Computed values

At the PET-OMAD-S (machine-learned potential) level, Cd2PbHgSTe3 (Pm, #6) shows a Θ_D (elastic) of 105.8 K.
According to PBEsol, Cs2MnF5 (P4/mmm, #123) has a largest local magnetic moment (spin contribution) of 3.283 μB.
Experiment gives ZnS (4H, P63mc) at ambient pressure a = 3.814, c = 12.46 Å. Experiment gives ZnS (α, hexagonal, P63mc) at ambient pressure a density of 3.98 g/cm³. According to r²SCAN, 4H-zinc sulphide (at 7.5 gigapascals) has a cell parameter a of 3.703 Å, a c-axis lattice parameter of 12.16 Å, a calculated density of 4.482 g cm⁻³, a ⟨d_NN⟩ of 2.270 Å, a shortest center-to-vertex distance in the S coordination polyhedron of 2.268 Å and a distance from S to its farthest first-shell neighbor of 2.273 Å.
According to HSE06+D3(BJ), NbReSSe3 (P3m1, #156) has an average volume per atom of 18.8 Å³/atom.
According to PBEsol, ScPdAs (F-43m, #216) has a hole effective mass (harmonic mean over directions) of 0.212 m0, an isotropic shear modulus μ (Hill approximation) of 43.70 GPa, a Hill Young's modulus E_H of 117.0 GPa, a single-crystal elastic constant C11 of 156.6 GPa and a single-crystal elastic constant C12 of 102.6 GPa.
In experiments on HgS (alpha, P3121), the density is 8.1 g/cm³ (298 K). According to PBEsol, mercuric sulfide (Pmmn, #59) has a calculated density of 6.930 g cm⁻³, a ⟨d_NN⟩ of 2.516 Å, a cell parameter a of 4.182 Å, a b lattice parameter of 12.94 Å, a c-axis lattice parameter of 6.183 Å and a ⟨d_NN⟩ (S site, 4-fold coordination) of 2.560 Å.
At the HISS+SOC level, In3AlP3As (Amm2, #38) shows a theoretical direct gap E_g,dir of 2.136 eV.
At the SG4 level, CaAg2Zn2 (I4/mmm, #139) shows a single-crystal elastic constant C33 of 102.6 GPa, a single-crystal elastic constant C44 of 29.01 GPa, an isotropic Poisson ratio (VRH) of 0.370, a longitudinal sound speed in the polycrystalline material of 3.742 km s⁻¹, a polycrystalline transverse sound velocity of 1.700 km s⁻¹ and a Θ_D (elastic) of 211.9 K.
According to r²SCAN, YAl3O6 (R3, #146) (+2.25% [0001] uniaxial strain, lateral dimensions fixed) (remark: without LO-TO splitting) has a highest-frequency Γ mode without LO–TO splitting of 746 cm^-1.
According to PBEsol, gamma′-trinickel aluminide (+3.6% biaxial strain parallel to (110)) has a lowest optical-branch frequency at the BZ center (negative for an imaginary mode) of 183.7 cm^-1.
At the PBEsol+U level, CrAlF6 (R-3) shows an effective mass of electrons of 5.07 m0.
At the r²SCAN level, Ti2Mo2GeSi (P4mm, #99) (lattice parameters set to Ti2V2GeSi values) shows an electronic DOS in a window of about ±0.2 eV centered on the Fermi energy of 0.553 states/eV per atom, an orientationally averaged unscreened plasma frequency of 4.914 eV, a bare in-plane plasma frequency ω_p,ab of 5.558 eV, a ħω_p,c of 3.265 eV, a direction-averaged resistivity scaling figure of merit (ρ_0λ) of 10.74 10⁻¹⁶ Ω m² and a ρλ perpendicular to the c-axis of 8.791 10⁻¹⁶ Ω m².
According to PBEsol, KAsF4 (C2, #5) (+0.75% biaxial strain parallel to (001)) has an average volume per atom of 17.5 Å³/atom.
According to PBEsol+DMFT, C40 niobium digermanide has a maximum PM-phase persistent d-shell moment of 0.100 μB, a maximum short-time (τ = 0) d-shell moment of 1.727 μB and a mass enhancement factor of 1.076.
According to r²SCAN, Mg3S2Se (R3m, #160) has a lowest optical-branch frequency at the BZ center (negative for an imaginary mode) of 62.14 cm^-1.
As measured, V3Ir (Pm-3n) has a volume of 13.70 Å³/atom (diffraction). According to HISS, A15 V3Ir has an average volume per atom of 13.1 Å³/atom.